Simulation summary

trigonal GeSi$_3$C$_4$ (space group P3m1), +0.75% equibiaxial strain in (0001); DFT-PBEsol; energy relative to the unstrained structure 2.058 meV per atom; average in-plane stress (tensile positive) 4.141 GPa
Na2TiWO6 (space group R3), -0.5% uniaxial strain along [11-20]; SevenNet-l3i5 (machine-learned potential); energy relative to the unstrained structure 0.158 meV per atom; longitudinal stress in uniaxial tension (+) or compression (−) -0.879 GPa
L10 CuNi; DFT-r2SCAN (remark: without LO-TO splitting); highest-frequency Γ mode without LO–TO splitting 288 1/cm
Pb3Hg2Se5 (space group C2/m); MACE-MPA-0 (machine-learned potential); heat of formation -0.35 eV atom⁻¹
trigonal GeSi$_3$C$_3$Sn (space group P3m1), P = 6 GPa; DFT-PBEsol; a-axis length 3.043 Å; cell parameter along the c axis 13.11 Å; mass density 4.921 g/cm3; mean distance to the closest neighbouring atom 1.979 Å
marcasite-type FeSe$_2$ (space group Pnnm), +2% biaxial strain parallel to (010), zero out-of-plane strain; LDA+U; energy relative to the unstrained structure 11.56 meV per atom; average in-plane stress (tensile positive) 5.712 GPa
orthorhombic InGaN$_2$ (space group Pmc2$_1$), uniaxial strain ∥ [001]: -1.5%; HSE06@PBE; computed lowest direct bandgap 1.484 eV; vs observed: In0.5Ga0.5N (alloy, wurtzite, P63mc): band gap 1.75 eV (film, 295 K, optical absorption)
rhombohedral PbAl$_2$HfO$_6$ (space group R32); MACE-MPA-0+D3(BJ) (machine-learned potential); V/N 10.6 Å^3/atom
orthorhombic AuBiCl$_4$ (space group Cmmm); PBE+D3(BJ); V/N 28.8 Å^3/atom
orthorhombic Co$_3$NiSi$_8$ (space group Cmmm), P = 10 GPa; revTPSS; computed band gap 0.00 eV
delta1-MoN, +2.4% biaxial strain parallel to (0001), zero out-of-plane strain; DFT-r2SCAN; lowest ω$_{opt}$(Γ) (< 0 if imaginary) 434.9 1/cm
trigonal Pt$_2$Ni$_3$Ge$_2$Si$_3$ (space group P3m1), P = 3 GPa; DFT-r2SCAN; DOS within ~0.2 eV of E$_F$ 0.417 states/eV per atom
NbCrN2 (space group Pmm2), -1.2% uniaxial strain along [001]; DFT-PBE; computed band gap 0.00 eV
Ni3Pb2S2 (space group R-3m), +1% biaxial strain in the (0001) plane; AM05+U; energy relative to the unstrained structure 0.875 meV per atom; average in-plane stress (tensile positive) 1.126 GPa
tetragonal LaGaGe (space group I4$_1$md); r²SCAN+SOC; computed band gap 0.00 eV
trigonal Ga$_2$AlN$_3$ (space group P3m1), uniaxial strain ∥ [0001]: +1.6%; DFT-PBEsol; lowest ω$_{opt}$(Γ) (< 0 if imaginary) 121.1 1/cm; mean electronic dielectric constant ε$_∞$ 5.456; zero-frequency electronic refractive index (directional average) 2.336; signed birefringence (n$_ε$ − n$_ω$) 0.017
hexagonal Y$_5$Bi$_3$ (space group P6$_3$/mcm); DFT-PBEsol; heat of formation -0.83 eV atom⁻¹
tetragonal Pb$_2$CuZnO$_4$ (space group P4/mmm); MACE-MPA-0 (machine-learned potential); V/N 16.3 Å^3/atom
Zn4SnGeSi2N8 (space group P1); PET-OMAD-S (machine-learned potential); V/N 11.3 Å^3/atom
rhombohedral Ta$_2$Nb$_3$C$_5$ (space group R$\bar{3}$m); DFT (LDA); DOS within ~0.2 eV of E$_F$ 0.372 states/eV per atom
trigonal Ge$_2$BiGaSe$_5$ (space group P3m1); DFT (LDA); V/N 22.3 Å^3/atom
ZrSe$_2$, free-standing 2D crystal; r²SCAN+rVV10; ionization potential (IP) 5.86 eV
trigonal CaMg$_2$Bi$_2$ (space group P$\bar{3}$m1); DFT-r2SCAN; V/N 30.1 Å^3/atom; vs observed: volume 29.57 Å³/atom (173 K, diffraction)
monoclinic TaSnPt$_2$Te$_8$ (space group P2/m); AM05; V/N 27.6 Å^3/atom